Simulation summary

Within CHGNet 0.3.0 (machine-learned potential), ordered In0.75Ga0.25N [P3m1] (-2% biaxial strain in the (0001) plane) is found to have a volume per atom of 15 A^3/atom.
SnSi3O8 [Fmm2] was studied in DFT-PBEsol, where its heat of formation equals -2.5 eV per atom.
ordered InGa0.5Al0.5O3 [P-6m2] (+1.5% uniaxial strain along [0001]) was studied in DFT-PBEsol (remark: without LO-TO splitting), where its highest Γ-point phonon frequency equals 692 cm-1.
Within PBE0@PBE, In2GaAlN4 [Pm] is found to have a theoretical direct band gap of 2.386 eV.
Within DFT-PBE, ScInAl2N4 [I-4] is found to have a B_0 of 159 GPa.
Within HSE06@PBE, a free-standing 2D crystal of ordered Hf0.5Zr0.5Si0.5Ge0.5Te4 (+2% uniaxial strain along a shortest lattice vector, other dimensions held) is found to have a theoretical band gap E_g of 1.3 eV.
Within DFT-r2SCAN, Li2BaTa2O7 [I4/mmm] (+1.5% uniaxial strain along [110], other dimensions held) is found to have a conduction-band effective mass of 0.46 m0.
AgInPCl [P3m1] (+1.5% biaxial strain in the (10-10) plane) was studied in revPBE, where its theoretical direct band gap equals 0.761 eV.
ZnCd2WN4 [Pc] (-0.75% biaxial strain in the (001) plane) was studied in SevenNet-0 (machine-learned potential), where its volume per atom equals 15 A^3/atom.
Within DFT-HSE06, PbSe2O5 [P2_1/c] is found to have a theoretical direct band gap of 4.283 eV.
Within DFT-PBE, GaAlNSb [Pmm2] is found to have a heat of formation of -0.1 eV per atom.
SnGe [F-43m] (+2.25% shear strain between [110] and [001]) was studied in PBE+SOC, where its density of states within about 0.2 eV of the Fermi energy equals 0.060 states/eV per atom.
Within DFT-PBE, Li6WO6 [R-3] is found to have a static relative permittivity of 13.
Within PBE+U, PtFeRu2O6 [Cmmm] is found to have a volume per atom of 12 A^3/atom.
Within DFT-PBEsol, LiAuCl2 [P4/mmm] is found to have a min. optical phonon freq. at Γ (imag. as negative) of -131.5 cm-1.
Within DFT-PBE, ordered Hf0.5Ti0.5Ge [R-3m] is found to have a min. optical phonon freq. at Γ (imag. as negative) of 147.1 cm-1.
Within DFT (LDA), AuGaCl4 [C2/m] (on the lattice of AuAlCl4) is found to have a theoretical direct band gap of 1.213 eV.
Within HSE03, MnPS3 [C2/m] (-4.5% uniaxial strain along [100]) is found to have a net magnetization of 0.0 Bohr magnetons per atom.
Within DFT (LDA), MgGeO3 [P4mm] (remark: without LO-TO splitting) is found to have a highest Γ-point phonon frequency of 761 cm-1. As measured, MgGeO3 (R-3) has a highest zone-centre phonon of 719 cm⁻¹ (powder, 293 K, Raman spectroscopy).
ordered Cd0.25Zn0.75S [P3m1] was studied in DFT-PBEsol, where its volume per atom equals 21 A^3/atom.
Within DFT (LDA), ordered W0.5Mo0.5S1.5Te0.5 [P3m1] (+3% biaxial strain in the (0001) plane, other dimensions held) (remark: doubtful: the gap is so narrow that the bands may be crossed or inverted) is found to have a theoretical direct band gap of 0.902 eV.
Within GW (G0W0@PBE), PbTiO3 [P4mm] (+2.4% biaxial strain in the (001) plane) is found to have a theoretical band gap E_g of 3.0 eV.
Within DFT-PBE, TiAl4 [R-3m] (on the lattice of CoAl4) is found to have a ρλ along the c-axis of 20.18 10⁻¹⁶ Ω m².
A sheet of Sn2S3Se (+6% uniaxial strain along a shortest lattice vector, other dimensions held) was studied in DFT-r2SCAN, where its ionization potential (IP) equals 6.9 eV.
rocksalt CsCl [Fm-3m] (at 6 GPa) was studied in PET-OMAD-S (machine-learned potential), where its volume per atom equals 33 A^3/atom. Experiment gives CsCl (Fm-3m) at ambient pressure a volume of 43.24 Å³/atom (diffraction).
L10 NiFe (-0.8% uniaxial strain along [001]) was studied in EAM (force field), where its min. optical phonon freq. at Γ (imag. as negative) equals 204.0 cm-1.
AuAg7InBi [Pm] was studied in MACE-MPA-0 (machine-learned potential), where its B_0 equals 55 GPa.
CuZr [Cmcm] was studied in MEAM (force field) (remark: doubtful: it relaxed to a cell whose proportions differ from the given one's by over 8%), where its total energy with respect to the Cm structure equals 16.74 meV/atom.
Within DFT-PBEsol, ordered InP0.5Sb0.5 [R3m] (+0.8% biaxial strain in the (11-20) plane) is found to have a density of states within about 0.2 eV of the Fermi energy of 0.054 states/eV per atom, a strain energy of 1.133 meV/atom and an average in-plane stress (tensile positive) of 0.767 GPa.
Within DFT-PBE, Hf4ZrW3C8 [Cm] (+2.4% biaxial strain in the (001) plane) is found to have a theoretical band gap E_g of 0.0 eV.
Within PBE+D3(BJ), ordered NbW0.5Mo0.5S4 [Cm] (-3% uniaxial strain along [001]) is found to have a volume per atom of 18 A^3/atom.
Within DFT-r2SCAN, MnFe [P4/mmm] (remark: doubtful) is found to have a density of states within about 0.2 eV of the Fermi energy of 1.398 states/eV per atom and a Fermi-surface average of v_F of 3.336 10⁵ m/s.